DFT results

With DFT-LDA, we obtain for CdGaBiTe in Cm, #8 a volume of 32.0 Å^3/atom. Calculations on MgCd$_{2}$S$_{2}$Se in Cm, #8 with r2SCAN-L yield a volume of 25.6 Å^3/atom. With GAM, we obtain for MgY$_{2}$Zn$_{2}$Cd$_{2}$ in C2/m, #12 a volume of 23.4 Å^3/atom. Calculations on Pd$_{3}$TeS$_{2}$ in R32, #155 with GGA-PBEsol yield a volume of 17.6 Å^3/atom. With GGA-PBEsol, we obtain for SnGe3 in P2/m a volume of 25.8 Å^3/atom. Calculations on Cu$_{5}$Sn in Cmmm, #65 with r2SCAN meta-GGA yield a volume of 13.1 Å^3/atom. With r2SCAN meta-GGA, we obtain for Ti$_{3}$Mo$_{2}$Rh in P4/mmm, #123 a volume of 15.4 Å^3/atom. With r2SCAN meta-GGA, we obtain for PtCu$_{2}$ in P$\bar{3}$m1, #164 a volume of 13.0 Å^3/atom. Calculations on Fe5Co2Ni5 in C2/m with PET-OMat-S (machine-learned potential) yield a volume of 11.2 Å^3/atom. Calculations on TaCo$_{5}$ in Cmmm, #65 with r2SCAN meta-GGA yield a volume of 11.7 Å^3/atom. Calculations on ZrO in C2/m with GGA-PBEsol yield a volume of 13.2 Å^3/atom. As measured, ZrO (Fm-3m) has a volume of 12.33 Å³/atom (diffraction). Calculations on La$_{3}$Rh$_{2}$CuIn$_{3}$ in P$\bar{6}$2m, #189 with GGA-PBEsol yield a volume of 22.3 Å^3/atom. Calculations on RuNiCu$_{2}$ in R3m, #160 with SevenNet-0 (machine-learned potential) yield a volume of 12.2 Å^3/atom. With SevenNet-l3i5 (machine-learned potential), we obtain for Sc$_{5}$SnTe$_{5}$ in C2/m, #12 a volume of 28.0 Å^3/atom. Calculations on Ta2MoCo in P4/mmm with MACE-MPA-0 (machine-learned potential) yield a volume of 15.5 Å^3/atom. Calculations on Hg3STe2 in Cmc21 with r2SCAN+D3(BJ) yield a volume of 31.5 Å^3/atom. With GGA-PBEsol, we obtain for Ni$_{5}$Ge in Cmme, #67 a volume of 10.7 Å^3/atom. With r2SCAN+rVV10, we obtain for La$_{2}$Co$_{3}$Ir in R$\bar{3}$m, #166 a volume of 16.3 Å^3/atom. With GGA-PBEsol, we obtain for K$_{2}$TeI$_{2}$Br$_{2}$ in Fmmm, #69 a volume of 37.9 Å^3/atom. Calculations on Ca$_{2}$MgIn$_{3}$Zn$_{8}$ in P$\bar{4}$m2, #115 with PET-MAD-S 1.6 (machine-learned potential) yield a volume of 19.7 Å^3/atom. With PET-MAD-S 1.6 (machine-learned potential), we obtain for In5GaAs2Sb4 in Cm a volume of 31.6 Å^3/atom. Calculations on TaW in R3, #146 with GGA-PBEsol yield a volume of 16.9 Å^3/atom. With PET-OMAD-S (machine-learned potential), we obtain for Ba$_{2}$MgAu$_{6}$Si in R$\bar{3}$m, #166 a volume of 23.9 Å^3/atom. Calculations on Hf2ZrTi3In2 in Fmmm with BEEF-vdW yield a volume of 20.2 Å^3/atom.